Computed values

crystal; space group; measured; theory; volume [Å³ per atom]
tetragonal hafnium titanate; I-4m2, tetragonal; -; r2SCAN; 12.7
cubic Sr4LiB3N6; Im-3m, cubic; volume 14.80 Å³/atom (diffraction); PBE; 15.0
GdNb2B6; P63/mmc; -; r2SCAN; 10.1
triclinic AuHg2TlO4; P-1, triclinic; -; rev-vdW-DF2; 17.2
NaCrS; P4/nmm; -; r2SCAN; 18.1
PdPoF4; C2; -; r2SCAN+rVV10; 14.0
hexagonal Mn4Cr3C3; P63mc, hexagonal; -; PBE; 9.1
hexagonal NiSe; P63/mmc; volume 15.51 Å³/atom (diffraction); r2SCAN; 16.1